Calculated properties

We ran r2SCAN+rVV10 on YAsS [Pnma] and found that its volume is 21 Å³/atom.
When FeRe3O12 [I2_13] is calculated with r2SCAN+U, the volume is 29 Å³/atom.
When Al3MoO6 [R32] is calculated with r2SCAN+U, the volume is 9 Å³/atom.
When MgNb2N4 [P41212] is calculated with r2SCAN, the volume is 12 Å³/atom.
When Sr2Co2O5 [Pmmm] is calculated with r2SCAN, the volume is 13 Å³/atom. In the lab, Sr2Co2O5 (Ima2) shows a volume of 13.36 Å³/atom (diffraction).
We ran PBE on ZnIn2S4 [Imma] and found that its volume is 22 Å³/atom. When ZnIn2S4 (R3m) is measured, the volume is 22.90 Å³/atom (diffraction).
We ran r2SCAN on vanadyl dichloride [Imm2] and found that its volume is 20 Å³/atom.
When Li2SrCaF6 [Cm] is calculated with HSE06, the volume is 12 Å³/atom.
We ran r2SCAN on TaRu3B [Pm-3m] and found that its volume is 13 Å³/atom.
When WMn2FeB4 [Pm] is calculated with r2SCAN, the volume is 9 Å³/atom.
We ran r2SCAN+U on FeReF7 [Cm] and found that its volume is 14 Å³/atom.
We ran r2SCAN on La2Rh2Cd [P4/mbm] and found that its volume is 23 Å³/atom.
When Li7ONS [I4mm] is calculated with r2SCAN+rVV10, the volume is 10 Å³/atom.
When cubic K2CrF6 [Fm-3m] is calculated with r2SCAN+U, the volume is 15 Å³/atom.
We ran r2SCAN+U+rVV10 on Co2WCl7 [P2/c] and found that its volume is 26 Å³/atom.
When SrPd2Zn2 [I4/mmm] is calculated with r2SCAN+rVV10, the volume is 19 Å³/atom.